First-principles data

MnCr$_3$Se$_4$ (space group P2/m, No. 10), +2.4% [100] uniaxial strain | RPBE | DOS near E$_F$ (about ±0.2 eV) 0.723 states/eV per atom | spin polarisation of the electronic states near the Fermi level -17.72 % | largest local spin magnetic moment μ$_{spin}$ 3.753 μ_B
wurtzite GaP (space group P6$_3$mc, No. 186) | PBEsol (remark: doubtful) | static dielectric constant 12.3; vs experimental value: GaP (zincblende, F-43m): static permittivity 11.1 (300 K)
AlB$_2$N$_3$ (space group Cmcm, No. 63) | TPSS (remark: doubtful) | harmonic mean of the directional hole effective masses 1.000 m₀
Bi$_2$Se$_3$, atomically thin sheet | MS2 | calculated minimum direct energy gap 1.361 eV
GaYBa$_2$Te$_5$ (space group Cmc2$_1$, No. 36), -3.6% strain along the [001] axis, no transverse cell relaxation | LDA | calculated minimum direct energy gap 0.185 eV; vs experimental value: unstrained GaYBa2Te5 (Cmc21): band gap 1.08 eV (powder, diffuse reflectance)
TaLiO$_3$ (space group Cmcm, No. 63) | LDA (remark: doubtful: it includes the strain energy of another functional's geometry) | ΔE relative to R3c 222.4 meV/atom
RbC$_8$ (space group P6/mmm, No. 191), under biaxial strain of -2% in the (0001) plane | PBEsol | atomic volume 12.9 Å³/atom
W$_3$NbS$_7$Se (space group Pm, No. 6), under biaxial strain of -2% in the (001) plane | GFN1-xTB (tight binding) (remark: doubtful: the average over energy may be far from the value at the Fermi level itself, and can even change the other way) | DOS near E$_F$ (about ±0.4 eV) 0.322 states/eV per atom
KLaPt2Sb2 (space group Pmm2), -0.5% biaxial strain in the (001) plane | PET-OMat-S (machine-learned potential) | total energy per atom referenced to zero strain 0.202 meV/atom | average in-plane stress (tensile positive) -0.237 GPa
Pt$_2$RbS$_3$ (space group R$\bar{3}$m, No. 166) | HSE06@PBE | calculated minimum direct energy gap 2.182 eV
CrMo$_3$N$_4$ (space group P2/m, No. 10), under biaxial strain of +1% in the (001) plane | PET-OMat-S (machine-learned potential) | total energy per atom referenced to zero strain 3.086 meV/atom | average in-plane stress (tensile positive) 4.994 GPa
BiTlCs$_2$I$_6$ (space group Fm$\bar{3}$m, No. 225) | PW91 | calculated minimum direct energy gap 1.381 eV